DFT results

hybrid DFT (HSE06) gives Ra2Pb(BO3)2 (C2/m) a calculated energy band gap of 3.97 eV.
DFT (r2SCAN) predicts that AcPd2Pb (Fm-3m, no. 225) has a calculated energy band gap of 0.00 eV.
DFT (r2SCAN) gives Cs2SnBiAs (Pbam) an E_f of -0.50 eV per atom.
r²SCAN+rVV10 predicts that NaZn2Cl5 (P21, no. 4) has a frequency of the lowest Γ-point optical mode of 42 cm-1 and a highest zone-centre phonon wavenumber with the longitudinal-optical (LO) correction of 350 cm-1.
r²SCAN+rVV10 predicts that BeHI (Pna21, no. 33) has a cell volume per atom of 19.5 Å³/atom.
hybrid DFT (HSE06) gives CaAg2SnPo4 (I-42m) a calculated minimum direct energy gap of 0.55 eV.
DFT (r2SCAN) predicts that Ba2ZnSi (P63/mmc, no. 194) has a crystallographic density D_x of 4.09 g cm⁻³, a ΔE vs. competing phases of 30 meV/atom, an E_coh per atom of 2.93 eV per atom and a D(E_F) of 0.45 per eV per atom.
In experiments on BN (hexagonal, AA' stacking, P63/mmc), the highest zone-centre phonon is 1366 cm⁻¹ (Raman spectroscopy). hybrid DFT (HSE06) predicts that boron nitride (BN) (R3m, no. 160) (remark: without LO-TO splitting) has a highest-frequency Γ mode without LO–TO splitting of 1396 cm-1.
DFT (r2SCAN) gives ZrNi2Ir (P4/mmm) a crystallographic density D_x of 12.04 g cm⁻³, an E_coh per atom of 6.09 eV per atom and a D(E_F) of 0.683 per eV per atom.
r²SCAN+rVV10 predicts that cubic zirconium oxysulfide has a pressure dependence of the mean index of refraction d⟨n⟩/dP of 3.04 10⁻³ per GPa, a largest stress-optical coefficient of 7.22 per TPa, a max. AOFM for longitudinal acoustic waves of 2.59 10⁻¹⁵ s³/kg and a max. Brillouin FOM (n⁷p²/ρv) of 130 10⁻⁹ m² s/kg.
r²SCAN+rVV10 predicts that TaNCl2 (Imm2) has a cell volume per atom of 20.7 Å³/atom.
DFT (r2SCAN) predicts that Fe2PdGe (P4/mmm, no. 123) has a largest local moment of 2.97 μB, a magnetization of 1.24 T, a modulus of the electron spin polarization P(E_F) of 31 % and a lowest energy among non-FM spin configurations, referenced to FM of 16 meV per magnetic atom.